Computed values

When ordered W₀.₂₅Mo₀.₇₅Te₂ (Imm2) ((010) plane strained biaxially by -0.8%) is calculated with rVV10, the atomic volume is 26.3 Å³ per atom.
When Ca3Cu8 (Im-3m) is calculated with PBEsol, the atomic volume is 16.4 Å³ per atom.
We ran PBEsol on Pb₂CoN₂ (I4/mmm) (remark: not the ground state) and found that its atomic volume is 16.7 Å³ per atom.
We ran MACE-MPA-0 (machine-learned potential) on Ba₂BiNbO₆ (Amm2) (under 7.5 GPa) and found that its atomic volume is 15.8 Å³ per atom.
When HfPdSi₄ (F222) (under 20 GPa) is calculated with PBEsol, the atomic volume is 13.4 Å³ per atom.
We ran GFN1-xTB (tight binding) on SiGe (P3m1) (at 3 GPa) and found that its atomic volume is 22.3 Å³ per atom.
When cubic sodium tungsten bronze (NaWO₃) is calculated with LDA, the atomic volume is 11.3 Å³ per atom. Measurements on it find a volume of 11.50 Å³/atom (diffraction).
When EuPdCd₄ (Cmcm) is calculated with PBE+U, the atomic volume is 24.7 Å³ per atom.